Calculated properties

optB86b-vdW run on HfPtS4 (P2/m), -1% biaxial strain in the (100) plane finished: energy difference ΔE with respect to the unstrained lattice = 1.982 meV atom⁻¹, average in-plane normal stress (+ tensile, − compressive) = -1.500 GPa
GGA-PBE run on fcc rhenium finished: volume = 15.0 A^3/atom [lab value: Re (P63/mmc): volume 14.71 Å³/atom (diffraction)]
RPBE run on CoNi2Si6 (P-3m1) finished: N(E) within ~0.2 eV of E_F = 0.176 states/eV per atom
MACE-MPA-0 (machine-learned potential) run on In5N2P3 (Imm2), -1.5% uniaxial strain along [100] finished: energy difference ΔE with respect to the unstrained lattice = 1.290 meV atom⁻¹, applied uniaxial stress (σ > 0 for tension) = -1.275 GPa
GW (G0W0 from PBEsol) run on magnesium oxide (P4_2/mnm, tetragonal) finished: computed E_g (direct) = 5.673 eV [lab value: MgO (Fm-3m): band gap 7.8 eV]
r²SCAN+rVV10 run on AlBNAs (R3m, rhombohedral), at 0.5 GPa finished: N(E) within ~0.2 eV of E_F = 0.141 states/eV per atom
r²SCAN run on tetragonal WSi2 (I4/mmm), -2.25% biaxial strain in the (100) plane finished: volume = 13.0 A^3/atom [lab value: unstrained WSi2 (I4/mmm): volume 13.48 Å³/atom (diffraction)]
SCAN run on hafnium silicate (Cmmm, orthorhombic), at 6 GPa finished: computed E_gap = 2.37 eV [lab value: HfSiO4 (amorphous) at ambient pressure: band gap 6.0 eV]
PET-OMat-S (machine-learned potential) run on ScLi2 (I4/mmm) finished: minimum optical phonon frequency ω_min at the Γ point (imaginary modes negative) = 231.9 1/cm
LDA run on La-In compound LaIn3 (Pm-3m, cubic) finished: N(E) within ~0.2 eV of E_F = 0.518 states/eV per atom
SCAN run on gallium bismuthide (P4/mmm, tetragonal) (remark: doubtful: it relaxed to a cell whose proportions differ from the given one's by over 8%) finished: volume = 25.3 A^3/atom
MACE-MPA-0 (machine-learned potential) run on Ru2CaPAs (I4mm, tetragonal) finished: C44 = 28.97 GPa, VRH Poisson's ratio = 0.274, longitudinal wave velocity of the polycrystalline aggregate = 4.926 km s⁻¹, polycrystalline transverse sound velocity = 2.749 km s⁻¹, Debye temperature (elastic) = 352.1 K
r²SCAN run on Ag-Cu-Sn compound Ag2CuSn (P-6m2, hexagonal), at 12 GPa finished: volume = 16.3 A^3/atom
GGA-PBEsol run on In2AlP3 (indium aluminum phosphide) (P3m1, trigonal), on the lattice of In2AlAs3 finished: C13 = 14.53 GPa, C33 = 100.3 GPa, C44 = 30.32 GPa, VRH Poisson's ratio = 0.187, longitudinal wave velocity of the polycrystalline aggregate = 4.894 km s⁻¹, polycrystalline transverse sound velocity = 3.037 km s⁻¹
HSE run on WMoSi4 (tungsten molybdenum silicide) (P2, monoclinic), +3% biaxial strain in the (001) plane, other dimensions held finished: computed E_g (direct) = 0.878 eV
PBE+D3(BJ) run on SnTe2 (P-3m1) (remark: without LO-TO splitting) finished: highest optical phonon frequency at Γ = 146 1/cm